MoReS3Se (space group P-6m2) by PBE+D3(BJ) → cell parameter a 3.138 Å, cell parameter along the c axis 24.69 Å, theoretical density 7.213 g/cm³, avg. NN distance rNN 2.418 Å
Cd2MgMn3Te6 (space group P4/mmm), at p = 3 GPa by GGA-PBEsol → cell parameter a 4.039 Å, cell parameter along the c axis 17.29 Å, theoretical density 6.944 g/cm³, avg. NN distance rNN 2.845 Å, shortest Cd nearest-neighbour distance 2.856 Å, longest Cd bond length in the first coordination shell 2.935 Å
Mg3MnTe4 (space group P-4m2) by GGA-PBE → cell parameter a 4.561 Å, cell parameter along the c axis 12.90 Å, theoretical density 3.949 g/cm³, avg. NN distance rNN 2.782 Å, shortest Mg nearest-neighbour distance 2.812 Å, longest Mg bond length in the first coordination shell 2.818 Å
ordered Zr0.5Ti0.5Si (space group Pmn2_1), under biaxial strain of -2% in the (010) plane by GGA-PBE → cell parameter a 3.655 Å, unit cell dimension b 6.890 Å, cell parameter along the c axis 5.080 Å, theoretical density 5.069 g/cm³, avg. NN distance rNN 2.515 Å, shortest Zr nearest-neighbour distance 2.665 Å
Ga2LiPd (space group Fm-3m) by r²SCAN → cell parameter a 6.108 Å, theoretical density 7.369 g/cm³, avg. NN distance rNN 2.645 Å, shortest Pd nearest-neighbour distance 2.645 Å, longest Pd bond length in the first coordination shell 2.645 Å [experimental value: a = 6.055 Å (diffraction)]
CdF12Ni3Rb4 (space group R-3m) by PBE+U → cell parameter a 6.108 Å, cell parameter along the c axis 30.26 Å
ordered Mg0.5Zn0.5S0.25Te0.75 (space group Pm), under biaxial strain of +0.8% in the (001) plane by GGA-PBEsol → cell parameter a 7.421 Å, unit cell dimension b 4.306 Å, cell parameter along the c axis 7.478 Å, theoretical density 4.369 g/cm³, avg. NN distance rNN 2.557 Å, shortest Mg nearest-neighbour distance 2.491 Å
ordered TmMnGe1.5Si0.5 (space group Immm) by GGA-PBE → cell parameter a 4.339 Å, unit cell dimension b 8.735 Å, cell parameter along the c axis 15.25 Å
O4TiV (space group P-42_1m), +1% uniaxial deformation along [110] by GGA-PBEsol → cell parameter a 4.580 Å, cell parameter along the c axis 5.750 Å, theoretical density 4.482 g/cm³, avg. NN distance rNN 1.884 Å, shortest Ti nearest-neighbour distance 1.887 Å, longest Ti bond length in the first coordination shell 2.037 Å
ordered PtGe0.5Si0.5 (space group Pmn2_1), +1.5% uniaxial deformation along [010] by GGA-PBEsol → cell parameter a 3.598 Å, unit cell dimension b 5.791 Å, cell parameter along the c axis 5.985 Å, theoretical density 13.07 g/cm³, avg. NN distance rNN 2.466 Å, shortest Ge nearest-neighbour distance 2.507 Å
scandium orthoaluminate (space group R3c), at p = 2.5 GPa by GGA-PBEsol → cell parameter a 5.057 Å, cell parameter along the c axis 13.11 Å, theoretical density 4.116 g/cm³, avg. NN distance rNN 1.910 Å, shortest Sc nearest-neighbour distance 2.047 Å, longest Sc bond length in the first coordination shell 2.185 Å [experimental value: ScAlO3 (perovskite, Pnma) at ambient pressure: density = 4.28 g/cm³]
chalcopyrite MgSiP2 (space group I-42d), +1.6% uniaxial strain along [001] by GGA-PBEsol → cell parameter a 5.701 Å, cell parameter along the c axis 10.24 Å, theoretical density 2.282 g/cm³, avg. NN distance rNN 2.324 Å, shortest P nearest-neighbour distance 2.252 Å, longest P bond length in the first coordination shell 2.252 Å [experimental value: unstrained MgSiP2 (chalcopyrite, I-42d): a = 5.718 Å (298 K), density = 2.29 g/cm³ (from lattice constants)]
Cu3Mg (space group P-3m1), at p = 2 GPa by DFT-LDA → cell parameter a 2.642 Å, cell parameter along the c axis 8.144 Å, theoretical density 7.248 g/cm³, avg. NN distance rNN 2.502 Å, mean distance d_avg of the 12 nearest atoms from the Mg site 2.637 Å
CuPt-ordered GaAlAs2 (space group R3m), -0.75% uniaxial strain along [0001] by GGA-PBEsol → cell parameter a 4.029 Å, cell parameter along the c axis 19.55 Å, theoretical density 4.469 g/cm³, avg. NN distance rNN 2.455 Å, shortest As nearest-neighbour distance 2.452 Å, longest As bond length in the first coordination shell 2.465 Å
Mg2Cd4S3Se3 (space group P3m1), at 8 GPa by r²SCAN → cell parameter a 4.048 Å, cell parameter along the c axis 19.82 Å, theoretical density 4.907 g/cm³, avg. NN distance rNN 2.452 Å, shortest S nearest-neighbour distance 2.354 Å, longest S bond length in the first coordination shell 2.469 Å
TaTi (space group Cmmm) by GGA-PBEsol → cell parameter a 3.229 Å, unit cell dimension b 4.592 Å, cell parameter along the c axis 4.595 Å, theoretical density 11.15 g/cm³, avg. NN distance rNN 2.807 Å
LuTaO4 (space group Cmmm) by r²SCAN → cell parameter a 6.858 Å, unit cell dimension b 7.042 Å, cell parameter along the c axis 3.199 Å, theoretical density 9.028 g/cm³, avg. NN distance rNN 2.019 Å [experimental value: LuTaO4 (phase not stated): density = 9.75 g/cm³]
dilithium hexafluorozirconate (space group P-31m), under biaxial strain of +1% in the (0001) plane by GGA-PBEsol → cell parameter a 5.023 Å, cell parameter along the c axis 4.603 Å, theoretical density 3.618 g/cm³, avg. NN distance rNN 2.022 Å, strain perpendicular to the (0001) plane -0.733 % [experimental value: unstrained Li2ZrF6 (P-31m): a = 4.98, c = 4.66 Å]
AsNNb2O (space group P2/m) by GGA-PBEsol → cell parameter a 5.318 Å, unit cell dimension b 2.866 Å, cell parameter along the c axis 6.427 Å, theoretical density 5.358 g/cm³, avg. NN distance rNN 2.182 Å, cell angle beta (conventional cell) 113.1 deg
AsBiGeHg (space group R3m) by GGA-PBE → cell parameter a 4.343 Å, cell parameter along the c axis 23.30 Å, theoretical density 7.293 g/cm³, avg. NN distance rNN 2.672 Å
ordered GaAs0.5Sb0.5 (space group P-4m2), at p = 3 GPa by GGA-PBE → cell parameter a 5.244 Å, cell parameter along the c axis 3.029 Å, theoretical density 6.700 g/cm³, avg. NN distance rNN 2.705 Å, shortest Sb nearest-neighbour distance 2.807 Å, longest Sb bond length in the first coordination shell 3.314 Å
ZnCdSn2O6 (space group R3) by GGA-PBE → cell parameter a 5.472 Å, cell parameter along the c axis 14.68 Å, theoretical density 6.689 g/cm³, avg. NN distance rNN 2.084 Å, shortest Zn nearest-neighbour distance 2.070 Å, longest Zn bond length in the first coordination shell 2.070 Å
BaSrTi2O6 (space group P4/mmm), +2.4% biaxial strain in the (110) plane by GGA-PBEsol → cell parameter a 5.602 Å, cell parameter along the c axis 4.031 Å, theoretical density 5.474 g/cm³, avg. NN distance rNN 2.139 Å, shortest Ba nearest-neighbour distance 2.801 Å, longest Ba bond length in the first coordination shell 2.846 Å
L10 iron platinum by GGA-PBE → cell parameter a 2.724 Å, cell parameter along the c axis 3.770 Å, theoretical density 14.90 g/cm³, avg. NN distance rNN 2.695 Å, shortest Fe nearest-neighbour distance 2.695 Å, longest Fe bond length in the first coordination shell 2.724 Å [experimental value: a = 2.724, c = 3.72 Å (X-ray diffraction); FePt (tetraferroplatinum, tetragonal, P4/mmm): density = 15.16 g/cm³]